formula & space group & measured & method & volume [Å³/atom] \\
\hline
AgBiS2 & R3m & AgBiS2 (P-3m1): volume = 22.79 Å³/atom (diffraction) & r²SCAN+D3(BJ) & 26.0 \\